Cd6Te5Se in #157 (+2.4% biaxial strain in the (0001) plane) was studied in PBE, where its atomic volume equals 36 Å^3/atom.
InScO3 in R3c (on the lattice of InGaO3) was studied in PBEsol, where its average nearest-neighbor distance ⟨dNN⟩ equals 2.008 Å and its average nearest-neighbor distance at the 6-coordinate Sc site equals 2.058 Å.
hcp Cu in #194 was studied in GFN1-xTB (tight binding), where its lowest zone-center optical phonon frequency (negative if imaginary) equals 64.47 1/cm.
WMoS4 in #187 was studied in r2SCAN+rVV10, where its calculated direct band gap equals 1.656 eV. When Mo0.5W0.5S2 (alloy, P63/mmc) is measured, the smallest direct gap is 1.86 eV (300 K, A exciton transition energy, exciton binding not added).
Within MACE-MPA-0 (machine-learned potential), CdNiO2 in #156 (remark: doubtful: it relaxed to a cell whose proportions differ from the given one's by over 8%) is found to have a bulk modulus B0 of 96 GPa.
Within r2SCAN, MgHg3S4 in Pm is found to have a mh* (harmonic average over directions) of 0.226 mₑ.
Within PBE+D3(BJ), SiSe2 in #72 (-2.4% uniaxial strain along [001]) is found to have a lattice parameter along the a axis of 5.697 Å, a unit-cell parameter b of 9.736 Å, a cell parameter along the c axis of 5.700 Å, a mass per unit volume of 3.908 g/cm^3, an average nearest-neighbor distance ⟨dNN⟩ of 2.292 Å and a shortest Se–X distance (X in the first shell) of 2.292 Å. When SiSe2 (Ibam) is measured, a = 5.998 Å (structure determination, on the paper's own axes). When unstrained SiSe2 (Ibam) is measured, the density is 3.65 g/cm³.
GeSi5N8 in #6 (+2.4% biaxial strain in the (010) plane, other dimensions held) was studied in PBEsol, where its average nearest-neighbor distance ⟨dNN⟩ equals 1.773 Å, its shortest N–X distance (X in the first shell) equals 1.754 Å and its maximum first-shell bond length around nitrogen equals 1.878 Å.
Within rev-vdW-DF2, HfTe2 in #164 (+2.4% uniaxial strain along [0001]) is found to have a lowest zone-center optical phonon frequency (negative if imaginary) of 88.44 1/cm.
Within r2SCAN, CuSbS2 in #62 (remark: doubtful: it includes the strain energy of another functional's geometry) is found to have an enthalpy of formation of -0.3 eV per atom. Measurements on CuSbS2 (Pnma) find a formation enthalpy of -119 kJ/mol (298 K, EMF).
Within PET-OMAD-S+D3(BJ) (machine-learned potential), Ge3Si3N8 in #174 is found to have an enthalpy of formation of -0.8 eV per atom.
Within MS2, HfZrCN in #10 (-0.5% uniaxial strain along [001]) is found to have a calculated energy gap of 0.0 eV.
Within PET-OMat-S (machine-learned potential), wolframite-type ScTaO4 (-1% uniaxial strain along [100]) is found to have an atomic volume of 12 Å^3/atom.
Within HSE06@PBE, Ge4SSe3 in Pm (-1% biaxial strain in the (001) plane) is found to have a calculated direct band gap of 1.417 eV.
Within PET-MAD-S 1.6 (machine-learned potential), CaZnPt2F12 in #2 (remark: without LO-TO splitting) is found to have a top zone-centre optical mode of 621 1/cm.
Within LDA, La2Co3Cu3 in #47 (-2.4% biaxial strain in the (001) plane) (remark: doubtful) is found to have a maximum first-shell bond length around cobalt of 3.018 Å and a strain along the (001) plane normal of 3.277 %.
Within MACE-MPA-0 (machine-learned potential), VO2 in I41/amd is found to have an atomic volume of 12 Å^3/atom. In experiments on VO2 (P21/c), the volume is 9.84 Å³/atom (diffraction).
NbMoS4 in #51 (at 2 GPa) was studied in rVV10, where its calculated energy gap equals 0.0 eV.
Zn2As2O7 in C2/m (-1% uniaxial strain along [010]) was studied in r2SCAN, where its mh* (harmonic average over directions) equals 1.562 mₑ, its strain energy per atom equals 0.422 meV/atom and its uniaxial stress (tension positive) equals -1.051 GPa.
TiSi2O6 in #21 (-2% biaxial strain in the (001) plane) was studied in rigid-ion Morse (force field), where its strain energy per atom equals 4.676 meV/atom and its mean in-plane stress σ∥ (positive = tensile) equals -2.431 GPa.
Within GW (G0W0 from LDA), alpha-CsCl in #221 is found to have a calculated direct band gap of 7.455 eV. Experimentally, it has a band gap of 8.3 eV.
LiZn2Tl in I4/mmm was studied in SevenNet-l3i5 (machine-learned potential), where its enthalpy of formation equals 0.0 eV per atom.
Within SevenNet-0+D3(BJ) (machine-learned potential), GeSiO4 in #65 is found to have an energy per atom referenced to the P-421m atomic arrangement of -0.444 meV/atom.
2H-AlP (at 4 GPa) was studied in B3PW91, where its calculated direct band gap equals 3.893 eV. In experiments on AlP (F-43m) at ambient pressure, the smallest direct gap is 3.62 eV (experimental value from Madelung's handbook).